Simulation summary

When LiZn<sub>2</sub>ScO<sub>4</sub> (I-42m) is calculated with OFR2, the volume is 12 Å³/atom.
In experiments on unstrained FeSi2 (Cmce), the volume is 12.54 Å³/atom (diffraction). When orthorhombic FeSi<sub>2</sub> ((100) in-plane biaxial strain of +1.5%) is calculated with PET-MAD-S 1.6 (machine-learned potential), the volume is 12 Å³/atom.
When Ba<sub>2</sub>SrCaSe<sub>3</sub>S (P1) is calculated with N12 (remark: doubtful: it includes the strain energy of another functional's geometry), the energy of formation is -1.9 eV/atom.
When La2AlLuO6 (Pm) is calculated with PBEsol, the mean electron mass is 0.53 m_e.
We ran r²SCAN on CaPt<sub>2</sub>AlSn (P4/nmm) (ε_[110] = +1%, uniaxial) and found that its theoretical band gap is 0.0 eV.
We ran r2SCAN+rVV10 on Ni2Se (Cmcm) (+2% uniaxial strain along [001]) and found that its longest distance from Ni to its first shell of neighbours is 2.536 Å and its mean transverse strain is -0.617 %.
When Kr (Fm-3m) (at 2 GPa) is calculated with rVV10 (remark: doubtful), the hole mass (harmonic mean over directions) is 1.197 m_e.
We ran EAM (force field) on Mg<sub>2</sub>NiAl (P6<sub>3</sub>/mmc) (ε_[1-100] = +0.75%, uniaxial) and found that its volume is 19 Å³/atom.